{"compound": "Au2Er", "space_group": "I4/mmm", "measured": "a = 3.665, c = 8.932 Å (CaC2 type)", "method": "revPBE+D3", "a-axis length [Å]": 3.638, "lattice constant c [Å]": 8.914}
{"compound": "uraninite (UO2)", "measured": "a = 5.47 Å (298 K)", "method": "rev-vdW-DF2", "a-axis length [Å]": 5.397}
{"compound": "orthorhombic FeSe2", "measured": "a = 4.804, b = 5.784, c = 3.586 Å (diffraction, on the paper's own axes)", "method": "PBE0", "a-axis length [Å]": 4.755, "b lattice parameter [Å]": 5.781, "lattice constant c [Å]": 3.612}
{"compound": "Cr23C6", "space_group": "Fm-3m", "measured": "a = 10.625 Å (cubic, reaction layer in SiC/Cr diffusion bond, X-ray diffraction)", "method": "AM05", "a-axis length [Å]": 10.420}
{"compound": "CaTi2O4-type Cr2MgO4", "measured": "a = 2.851, b = 9.489, c = 9.679 Å (powder, X-ray diffraction, on the paper's own axes)", "method": "optB88-vdW", "a-axis length [Å]": 2.819, "b lattice parameter [Å]": 9.580, "lattice constant c [Å]": 9.739}
{"compound": "T′-Nd2CuO4", "space_group": "I4/mmm", "measured": "a = 3.944 Å (tetragonal)", "method": "r2SCAN0", "a-axis length [Å]": 3.938, "lattice constant c [Å]": 12.184}
{"compound": "antifluorite Na2Se", "measured": "a = 6.823 Å (antifluorite)", "method": "PBE", "a-axis length [Å]": 6.848}
{"compound": "B1 YS", "measured": "a = 5.466 Å", "method": "r2SCAN", "a-axis length [Å]": 5.527}
{"compound": "MnCoNiLi3O6", "space_group": "C2", "method": "revPBE", "a-axis length [Å]": 5.047, "b lattice parameter [Å]": 8.695, "lattice constant c [Å]": 5.109, "angle between the a and c axes [°]": 109.36}
{"compound": "B2 ZnCu", "measured": "a = 2.94 Å (β-brass, CsCl type, 298 K)", "method": "MS2", "a-axis length [Å]": 2.901}
{"compound": "D019 Al3Y", "measured": "a = 6.276, c = 4.582 Å (Ni3Sn type, single crystal, X-ray diffraction)", "method": "HSE06+D3", "a-axis length [Å]": 6.113, "lattice constant c [Å]": 4.588}
{"compound": "Ta4Ba5O15", "space_group": "P-3m1", "measured": "a = 5.79, c = 11.75 Å (Ta4Ba5O15 type)", "method": "PBE", "a-axis length [Å]": 5.839, "lattice constant c [Å]": 11.953}
{"compound": "K2Si2O5", "space_group": "Cc", "method": "r2SCAN", "a-axis length [Å]": 16.424, "b lattice parameter [Å]": 11.256, "lattice constant c [Å]": 9.951, "angle between the a and c axes [°]": 116.15}
{"compound": "Bi2SrO6", "space_group": "P-31m", "measured": "a = 5.541, c = 5.34 Å (diffraction)", "method": "RPBE", "a-axis length [Å]": 5.684, "lattice constant c [Å]": 5.559}
{"compound": "hexagonal GaInO3", "space_group": "P63/mmc", "measured": "a = 3.31, c = 12.039 Å (diffraction)", "method": "HSE06", "a-axis length [Å]": 3.320, "lattice constant c [Å]": 12.044}
{"compound": "Ca4PrO10B3", "space_group": "Cm", "measured": "a = 8.135, b = 16.067, c = 3.602 Å (295 K, powder XRD, on the paper's own axes)", "method": "RPBE", "a-axis length [Å]": 8.300, "b lattice parameter [Å]": 16.369, "lattice constant c [Å]": 3.689, "angle between the a and c axes [°]": 101.56}
{"compound": "YSi2", "space_group": "P6/mmm", "measured": "a = 3.83, c = 4.14 Å (diffraction)", "method": "r2SCAN0", "a-axis length [Å]": 4.022, "lattice constant c [Å]": 4.016}
{"compound": "Nb2CuTl3Se12", "space_group": "P21/c", "method": "vdW-DF3-opt2", "a-axis length [Å]": 9.535, "b lattice parameter [Å]": 13.229, "lattice constant c [Å]": 16.918, "angle between the a and c axes [°]": 117.80}
{"compound": "ZnAs2", "space_group": "P21/c", "measured": "a = 9.287, b = 7.691, c = 8.01 Å (X-ray diffraction, on the paper's own axes)", "method": "rVV10", "a-axis length [Å]": 9.458, "b lattice parameter [Å]": 7.814, "lattice constant c [Å]": 8.176, "angle between the a and c axes [°]": 102.50}
{"compound": "CsCeCdSe3", "space_group": "Cmcm", "measured": "a = 4.388, b = 15.758, c = 11.424 Å (153 K, diffraction, on the paper's own axes)", "method": "SCAN", "a-axis length [Å]": 4.402, "b lattice parameter [Å]": 16.044, "lattice constant c [Å]": 11.443}
{"compound": "cubic TaN", "measured": "a = 4.33 Å (powder)", "method": "optB86b-vdW", "a-axis length [Å]": 4.399}
{"compound": "Li", "space_group": "Im-3m", "measured": "a = 3.5 Å (bcc, 298 K)", "method": "vdW-DF3-opt2", "a-axis length [Å]": 3.417}
{"compound": "Ta2Ba3Se9", "space_group": "P21/c", "measured": "a = 7.358, b = 12.374, c = 17.593 Å (monoclinic Ba3TM2Se9 type, 273 K, single-crystal XRD, on the paper's own axes)", "method": "B3LYP", "remark": "it relaxed far from the starting structure", "a-axis length [Å]": 7.784, "b lattice parameter [Å]": 13.084, "lattice constant c [Å]": 18.453, "angle between the a and c axes [°]": 90.09}
{"compound": "OsO4", "space_group": "C2/c", "method": "HSE06", "a-axis length [Å]": 10.028, "b lattice parameter [Å]": 5.000, "lattice constant c [Å]": 9.310, "angle between the a and c axes [°]": 116.38}